DFT results

Zn₂Mg₃Se₂Te₃ (space group R3m, #160) was studied in r2SCAN (remark: without LO-TO splitting), where its ω_max(Γ) equals 321 cm-1. β-TeO₃ (biaxially strained by -1.6% in the (101̄0) plane) was studied in PBEsol (remark: without LO-TO splitting), where its ω_max(Γ) equals 803 cm-1. SnZnF₆ (space group P312, #149) was studied in r2SCAN (remark: without LO-TO splitting), where its ω_max(Γ) equals 603 cm-1. Al₂CaSe₄ (space group I422, #97) was studied in r2SCAN (remark: without LO-TO splitting), where its ω_max(Γ) equals 428 cm-1. Within PBEsol, Zn₂Cu₄La (space group I4/mmm, #139) (remark: without LO-TO splitting) is found to have an ω_max(Γ) of 245 cm-1. Within PET-OMAD-S (machine-learned potential), SnPbScI7 (space group Cm) (remark: without LO-TO splitting) is found to have an ω_max(Γ) of 224 cm-1. RuPSe (space group P2₁/c, #14) (6 GPa) was studied in PBEsol (remark: without LO-TO splitting), where its ω_max(Γ) equals 414 cm-1. Within r2SCAN, HfNb2Au (space group P4/mmm) (remark: without LO-TO splitting) is found to have an ω_max(Γ) of 173 cm-1. Within PET-OMat-S (machine-learned potential), GeSi3 (space group P2/m) (-1% biaxial strain in the (010) plane) (remark: without LO-TO splitting) is found to have an ω_max(Γ) of 497 cm-1. As measured, Si0.75Ge0.25 (diamond-type random alloy, Fd-3m) has a highest zone-centre phonon of 502 cm⁻¹ (film, 300 K, Raman scattering). Within PBEsol, RhIrScMg (space group F4̄3m, #216) (remark: without LO-TO splitting) is found to have an ω_max(Γ) of 316 cm-1. SnGe6C (space group P3m1) (+2.25% uniaxial strain along [0001]) was studied in r2SCAN (remark: without LO-TO splitting), where its ω_max(Γ) equals 572 cm-1. LiRuIn2 (space group Fm-3m) was studied in WC (remark: without LO-TO splitting), where its ω_max(Γ) equals 350 cm-1. chalcopyrite ZnSiAs₂ was studied in PBEsol (remark: without LO-TO splitting), where its ω_max(Γ) equals 389 cm-1. LuNaO₂ (space group P6₃/mmc, #194) (4 GPa) was studied in PBEsol (remark: without LO-TO splitting), where its ω_max(Γ) equals 523 cm-1. Within SevenNet-l3i5 (machine-learned potential), VTaNb (space group Imma, #74) (shear strain of +3% between the [100] and [001] directions) (remark: without LO-TO splitting) is found to have an ω_max(Γ) of 285 cm-1. IrNa₄O₄ (space group C2/m, #12) was studied in MACE-MPA-0 (machine-learned potential) (remark: without LO-TO splitting), where its ω_max(Γ) equals 682 cm-1. SnIn₄Sb (space group P4/mmm, #123) was studied in PBEsol (remark: without LO-TO splitting), where its ω_max(Γ) equals 98 cm-1. Sr3Li2Mg2P4 (space group P-3m1) was studied in PET-OMAD-S (machine-learned potential) (remark: without LO-TO splitting), where its ω_max(Γ) equals 419 cm-1. SnPbSSe (space group R3m, #160) (2 GPa) was studied in rev-vdW-DF2 (remark: without LO-TO splitting), where its ω_max(Γ) equals 227 cm-1. Within r2SCAN+D3(BJ), GaNaCs₂H₆ (space group Fm3̄m, #225) (fixed Cs₂NaInH₆ cell) (remark: without LO-TO splitting) is found to have an ω_max(Γ) of 1345 cm-1. Within HSE06, BiPb₂Sr (space group P4/mmm, #123) (biaxially strained by +1.6% in the (110) plane) (remark: without LO-TO splitting) is found to have an ω_max(Γ) of 128 cm-1. Within r2SCAN, MgCd4Se2Te3 (space group R3m) (at 6 GPa) (remark: without LO-TO splitting) is found to have an ω_max(Γ) of 315 cm-1. Within r2SCAN+D3(BJ)-ATM, BeCs₄Sb₂ (space group R3̄m, #166) (remark: without LO-TO splitting) is found to have an ω_max(Γ) of 715 cm-1. CuInSi2O6 (space group R32) was studied in PBEsol (remark: without LO-TO splitting), where its ω_max(Γ) equals 804 cm-1.